Simulation summary

Q: What does HSE06 give for monoclinic AlAsGaIn2P3 (Cm)?
A: The mean atomic volume is 24 Å³/atom.

Task: estimate the PET-OMat-S (machine-learned potential) result for CaAl2Si2-type As2BaCd2 (P = 0.5 GPa).
Answer: mean atomic volume 28 Å³/atom

Task: estimate the HSE06+D3 result for hexagonal elemental fluorine (F) (P6_3/m) (P = 4 GPa).
Answer: frequency of the lowest Γ-point optical mode (negative values denote imaginary frequencies) -61.83 cm⁻¹

Q: What does MACE-MPA-0+D3(BJ) (machine-learned potential) give for orthorhombic ClH2HgN (Pmma) (remark: without LO-TO splitting)?
A: The ω_max(Γ) is 3231 cm⁻¹.

Task: estimate the OFR2 result for cubic titanium disulphide (-2.25% biaxial strain in (110), no Poisson relaxation).
Answer: strain energy per atom 9.546 meV per atom and average in-plane stress (tensile positive) -3.335 GPa

Task: estimate the r²SCAN result for AlB2-type scandium diboride (-1.5% uniaxial strain parallel to [0001]).
Answer: frequency of the lowest Γ-point optical mode (negative values denote imaginary frequencies) 433.6 cm⁻¹

Task: estimate the r²SCAN result for monoclinic AlGa3S2Se4 (Cm) (remark: doubtful).
Answer: m_e* 0.27 m₀

Task: estimate the PBEsol result for triclinic HgS2Te3Zn4 (P1).
Answer: mean atomic volume 25 Å³/atom

Task: estimate the AM05 result for tetragonal Pd4Se (P-42_1c) (+2.4% uniaxial strain parallel to [001]).
Answer: calculated E_g 0.0 eV
In the lab, unstrained Pd4Se (P-421c) shows a band gap of 0 eV (a metal, no gap).

Task: estimate the LDA result for CaRu2P2 (I4/mmm) (on the lattice of YbRu2P2).
Answer: calculated E_g 0.0 eV

Q: What does HISS+SOC give for tetragonal potassium hexafluorotantalate(V) (KTaF6) (P4_2/mcm) (same cell size and shape as AgTaF6)?
A: The calculated smallest direct gap is 9.661 eV.

Task: estimate the PBEsol result for trigonal Cd2F6Zn (P-3m1) (remark: without LO-TO splitting).
Answer: ω_max(Γ) 485 cm⁻¹

Task: estimate the PBEsol result for B2 CoFe (Pm-3m) (remark: without LO-TO splitting).
Answer: ω_max(Γ) 253 cm⁻¹

Q: What does HSE06 give for hexagonal Al3Sc2Zn (P6_3/mmc)?
A: The enthalpy of formation is -0.5 eV per atom.

Task: estimate the r2SCAN+D3(BJ) result for cubic H4KRb3 (Pm-3m).
Answer: mean atomic volume 25 Å³/atom

Task: estimate the optB86b-vdW result for cubic Co7Ir (Fm-3m).
Answer: mean atomic volume 11 Å³/atom

Task: estimate the HSE06 result for rhombohedral H6K2O6Si (R-3).
Answer: calculated E_g 7.0 eV

Q: What does r²SCAN give for monoclinic Ac4N2O3 (C2/m)?
A: The static ε_r is 28.

Q: What does PBEsol give for triclinic O6TaVZn (P1) (+3% (001) biaxial strain)?
A: The mean atomic volume is 15 Å³/atom.

Q: What does PET-OMat-S (machine-learned potential) give for cubic AgPt7 (Fm-3m)?
A: The mean atomic volume is 16 Å³/atom.

Q: What does r²SCAN give for tetragonal AlAuS2 (I-42d) (remark: doubtful)?
A: The direction-averaged optical dielectric constant is 6.747 and the direction-averaged n(0) is 2.598.

Q: What does HSE06 give for orthorhombic GeHf2Si (Pmn2_1)?
A: The enthalpy of formation is -0.8 eV per atom.

Task: estimate the r²SCAN result for SnGeP2 (I-42d).
Answer: theoretical density 4.621 g/cm³, nearest-neighbor distance averaged over all atoms 2.457 Å, unit cell dimension a 6.596 Å, lattice parameter c 8.369 Å and mean distance between the tin site and the 4 closest atoms 2.797 Å

Task: estimate the PBEsol result for monoclinic wolframite scandium orthoniobate.
Answer: calculated smallest direct gap 3.588 eV
Experimentally, it has a band gap of 4.8 eV (monoclinic wolframite-type, powder, UV-vis diffuse reflectance).